Computed values

[r2SCAN+rVV10] perovskite lanthanum scandate: calculated lowest direct bandgap = 4.50 eV [experimental value: band gap = 6.0 eV (onset of optical conductivity)]
[HSE06+D3] Al2SnTe (I-42d, #122): calculated lowest direct bandgap = 1.67 eV, calculated band gap including spin-orbit coupling = 1.41 eV, density ρ = 4.30 g/cm3, E_hull (compound itself excluded from the hull) = 109 meV atom⁻¹
[B3LYP] GaNO2Zn2 (Cmc2_1, #36): calculated lowest direct bandgap = 2.86 eV, calculated band gap including spin-orbit coupling = 2.86 eV, density ρ = 5.63 g/cm3, E_hull (compound itself excluded from the hull) = 17 meV atom⁻¹
[HSE] SiTeS (C2/m): calculated lowest direct bandgap = 2.32 eV, calculated band gap including spin-orbit coupling = 1.89 eV
[HSE] 2H-tungsten diselenide (P6_3/mmc, #194): calculated lowest direct bandgap = 1.94 eV [experimental value: smallest direct gap = 1.62 eV (spectroscopic ellipsometry)]
[HSE] BaAu2SnS4 (C2221): calculated lowest direct bandgap = 1.82 eV, calculated band gap including spin-orbit coupling = 1.40 eV
[r2SCAN+rVV10] InNaS2 (R-3m, #166), nonmagnetic calculation: calculated lowest direct bandgap = 2.52 eV
[HSE] vanadium monosulfide (P6_3/mmc, #194): calculated lowest direct bandgap = 2.76 eV
[HSE] FI2La (P6_3/mmc, #194): calculated lowest direct bandgap = 3.70 eV
[HSE] Sm2Si2O7 (Fd-3m) (remark: 4f levels left out): calculated lowest direct bandgap = 6.60 eV
[HSE] Sr-gehlenite (Al2O7SiSr2) (Cmm2, #35): calculated lowest direct bandgap = 6.00 eV, calculated band gap including spin-orbit coupling = 5.85 eV, density ρ = 3.76 g/cm3, E_hull (compound itself excluded from the hull) = 22 meV atom⁻¹ [experimental value: Al2O7SiSr2 (tetragonal, P-421m): optical gap = 5.72 eV (powder, host absorption edge, undoped, diffuse reflectance)]
[HSE] AsRhSb (P2_1/c, #14): calculated lowest direct bandgap = 0.75 eV, calculated band gap including spin-orbit coupling = 0.60 eV [experimental value: band gap = 0.4 eV (ceramic, 300 to 500 K, approximate thermal gap, sintered sample, resistivity vs temperature), band gap = 0.4 eV (ceramic, 300 to 500 K, thermal gap, approximate, resistivity vs temperature)]